Computed values

Calculations on CaInNi₅ (No. 166) with r2SCAN meta-GGA yield a volume of 14 Å³ per atom.

With r2SCAN meta-GGA, we obtain for AsGe₃S₂Y₆ (No. 12) a volume of 24 Å³ per atom.

Calculations on C₆H₆Cl₂CuN₄ (No. 2) with r2SCAN+rVV10 yield a volume of 12 Å³ per atom. When it is measured, the volume is 12.25 Å³/atom (173 K, diffraction).

With r2SCAN meta-GGA, we obtain for F₆NbZn (No. 12) a volume of 14 Å³ per atom.

Calculations on GaSn2Bi (P4/mmm) with r2SCAN+rVV10 yield a volume of 26 Å³ per atom.

Calculations on Bi₄CaIn₂Sr₂ (No. 12) with r2SCAN+rVV10 yield a volume of 33 Å³ per atom.

Calculations on INaO₆V (No. 149) with r2SCAN meta-GGA yield a volume of 13 Å³ per atom.

With r2SCAN meta-GGA, we obtain for La₂MoO₆ (No. 15) a volume of 15 Å³ per atom. When La2MoO6 (I-42m) is measured, the volume is 14.85 Å³/atom (diffraction).

With r2SCAN+U, we obtain for CuFeLaO₆ (No. 1) a volume of 14 Å³ per atom.

Calculations on IrGe2 (Cmce) with r2SCAN meta-GGA yield a volume of 16 Å³ per atom.

Calculations on BiCrHfO₆ (No. 102) with r2SCAN+U yield a volume of 12 Å³ per atom.

Calculations on Co₂Si₇Zr₃ (No. 10) with r2SCAN meta-GGA yield a volume of 15 Å³ per atom.